Simulation summary

With r2SCAN+D3(BJ), we obtain for LiH4PCO3 (P21/c, monoclinic) (-1.2% uniaxial strain along [010]) a ΔE vs. the undeformed cell of 0.178 meV/atom and a stress along the uniaxial loading direction (positive for tension) of -0.447 GPa.
With HSE06, we obtain for Al2AuCuSe4 (I-4, tetragonal) (at 4 GPa) a volume of 21.8 Å³ per atom.
Calculations on Cu3Pt4Cr (I4/mmm, tetragonal) with r²SCAN (remark: doubtful: it includes the strain energy of another functional's geometry) yield an E_form of -0.25 eV/atom.
Calculations on Mg3Cd3S4Se2 (C2/m, monoclinic) with PBEsol yield an E_form of -0.94 eV/atom.
Calculations on PbSr3S4 (P4/mmm, tetragonal) (on the lattice of Sr3CaS4) with evGW0@r2SCAN yield a calculated energy gap of 2.18 eV.
Calculations on Sr2CoIn2O6 (C2/m) with r²SCAN yield a volume of 15.3 Å³ per atom.
Calculations on Ga5FeU (P4/mmm, tetragonal) (+3% uniaxial strain along [110]) with PBEsol (remark: doubtful) yield a net magnetic moment μ of 0.16 μ_B/atom.
Calculations on SbOBr (P4/nmm, tetragonal) with r2SCAN+D3(BJ) yield a volume of 19.7 Å³ per atom.
With rev-vdW-DF2, we obtain for Pt5PbP (P4/mmm) a mean density of states in a window of roughly ±0.2 eV centred on E_F of 0.342 states/eV per atom.
Calculations on RhCo4 (I4/m) with PBEsol+DMFT yield a largest screened d-shell local moment in the paramagnetic phase of 0.701 Bohr magnetons, a maximum short-time (τ = 0) d-shell moment of 1.624 Bohr magnetons and an effective mass enhancement of 2.076.
Calculations on AgEuTeF (P4/nmm, tetragonal) (-3% uniaxial strain along [110]) with MACE-MPA-0 (machine-learned potential) yield a volume of 22.5 Å³ per atom.
Calculations on FeIr4In3 (P4/mmm) (-2.4% biaxial strain in the (001) plane) with HSE06 yield a calculated energy gap of 0.00 eV.
With PET-MAD-S 1.6 (machine-learned potential), we obtain for ordered Ta0.5Nb0.5W2 (C2/m, monoclinic) a lowest zone-center optical phonon frequency (negative if imaginary) of 118.7 cm-1.
Calculations on Ba3Pb2Si2 (Immm) with PBEsol yield a mean density of states in a window of roughly ±0.2 eV centred on E_F of 0.731 states/eV per atom.
With SevenNet-0 (machine-learned potential), we obtain for Mo7Ir (Fm-3m, cubic) a volume of 15.8 Å³ per atom.
Calculations on Ni3Cr (Pmmn, orthorhombic) with PBEsol yield a crystal density of 9.063 g/cm^3, a mean NN distance of 2.421 Å, a lattice constant a of 4.030 Å, a cell length b of 4.843 Å, a unit-cell parameter c of 4.282 Å and a mean distance d_avg of the 12 nearest atoms from the Ni site of 2.455 Å.
With SevenNet-0 (machine-learned potential), we obtain for AlIn5P3Sb3 (P3m1, trigonal) a lowest zone-center optical phonon frequency (negative if imaginary) of 19.01 cm-1.
Calculations on CO2 (Pbcn) (at 1.5 GPa) with r2SCAN+D3(BJ) yield a lowest zone-center optical phonon frequency (negative if imaginary) of -33.99 cm-1.
With MS0, we obtain for CsBr (Pm-3m, cubic) (on the lattice of TlBr) a harmonic average of the effective mass of holes over crystal directions of 0.906 m₀.
Calculations on MnPtPdSi (F-43m) (at 4 GPa) with PBEsol yield a net magnetic moment μ of 0.98 μ_B/atom.
With r²SCAN, we obtain for Cu2GeS3 (Cm, monoclinic) (Cm order) a volume of 18.5 Å³ per atom.
With PBEsol, we obtain for CoLiNa2H6 (P-3m1, trigonal) (remark: doubtful) a unit-cell parameter c of 4.737 Å.
With HSE06, we obtain for orthorhombic BeSiN2 (+1.5% biaxial strain in the (001) plane) a calculated E_g^dir of 6.736 eV, a harmonic average of the effective mass of holes over crystal directions of 0.703 m₀, a ΔE vs. the undeformed cell of 6.790 meV/atom and an average of the two in-plane principal stresses (tension taken as positive) of 8.646 GPa.
Calculations on Bi3SbS3 (P21/m) with HSE06 yield a crystal density of 6.370 g/cm^3, a mean NN distance of 2.692 Å, a lattice constant a of 8.913 Å, a cell length b of 4.134 Å, a unit-cell parameter c of 11.97 Å and a β (conventional cell) of 93.20 °.
With HISS, we obtain for MgCoRuZr (F-43m, cubic) (on the lattice of ZrRuCoAl) (remark: doubtful: the cells may be in different spin or electronic states, so their differences needn't come from the stated change) a net magnetic moment μ of 0.22 μ_B/atom.
Calculations on PdSiTe (Pca21, orthorhombic) (+1% biaxial strain in the (100) plane) with r²SCAN yield a calculated energy gap of 0.00 eV.
Calculations on ordered Hg0.75Zn0.25S0.75Te0.25 (Pm, monoclinic) with PBE0 yield a calculated energy gap of 1.19 eV.
With PET-OMAD-S (machine-learned potential), we obtain for SnZr4InN4 (Cm, monoclinic) a polycrystalline shear modulus in the Voigt-Reuss-Hill approximation of 42.78 GPa, a Young's modulus (Voigt–Reuss–Hill average) of 114.9 GPa, an isotropic Poisson ratio (VRH) of 0.343, a longitudinal wave velocity of the polycrystalline aggregate of 5.099 km/s, a polycrystalline transverse sound velocity of 2.491 km/s and a Debye temperature from elastic wave velocities of 332.2 K.
Calculations on BaSiSe3 (C2/m, monoclinic) with PBEsol+D3(BJ) yield a m_e* of 0.72 m₀.
With PBEsol, we obtain for ordered Ga0.75Al0.125In0.125As0.875Sb0.125 (Cm, monoclinic) (-1.5% uniaxial strain along [001]) (remark: doubtful: the gap is so narrow that the bands may be inverted) a harmonic average of the effective mass of holes over crystal directions of 0.081 m₀.
With DD-r2SCANH, we obtain for In2F3 (C2/m) (+1.5% biaxial strain in the (001) plane) a calculated E_g^dir of 3.719 eV.
Calculations on α-CF4 (C2/c) (at 1 GPa) with LDA yield a volume of 9.5 Å³ per atom. In experiments on CF4 (C2/c) at ambient pressure, the volume is 13.32 Å³/atom (diffraction).